Simulation summary

1. K<sub>3</sub>VO<sub>4</sub> [Pmn2<sub>1</sub>]: r2SCAN volume 20 Å³ per atom [lab value: K3VO4 (I-42m): volume 17.82 Å³/atom (diffraction)]
2. CaFe<sub>2</sub>TeF<sub>4</sub> [R-3m]: r2SCAN+U volume 15 Å³ per atom
3. C<sub>6</sub>Cl<sub>6</sub> [P-1]: r2SCAN+rVV10 volume 18 Å³ per atom
4. Nb<sub>5</sub>Ni<sub>4</sub>As<sub>4</sub> [I4/m]: PBE volume 15 Å³ per atom
5. HfSeBr<sub>2</sub> [C2/m]: rev-vdW-DF2 volume 29 Å³ per atom
6. AgCr(SO<sub>4</sub>)<sub>2</sub> [C2/m]: r2SCAN+U volume 12 Å³ per atom
7. Cu<sub>2</sub>ZnCl<sub>4</sub> [Pmn2<sub>1</sub>]: r2SCAN volume 22 Å³ per atom
8. Ti<sub>6</sub>GaSn [P-6m2]: PBE volume 17 Å³ per atom
9. Li<sub>11</sub>Ba<sub>2</sub>Cd<sub>6</sub> [R-3m]: r2SCAN volume 24 Å³ per atom
10. Cs2TlGaF6 [Fm-3m]: PBE volume 20 Å³ per atom
11. YFeNi [P4/nmm]: PBE volume 18 Å³ per atom
12. Ac2NiH6 [P21/m]: r2SCAN volume 14 Å³ per atom
13. Y<sub>6</sub>FeTe<sub>2</sub> [P-62m]: PBE volume 27 Å³ per atom
14. Fe<sub>2</sub>V<sub>2</sub>O<sub>7</sub> [C2/m]: PBE volume 12 Å³ per atom
15. ZrBeB [P6<sub>3</sub>/mmc]: r2SCAN volume 12 Å³ per atom
16. Cr<sub>3</sub>SnC [Pm-3m]: r2SCAN volume 14 Å³ per atom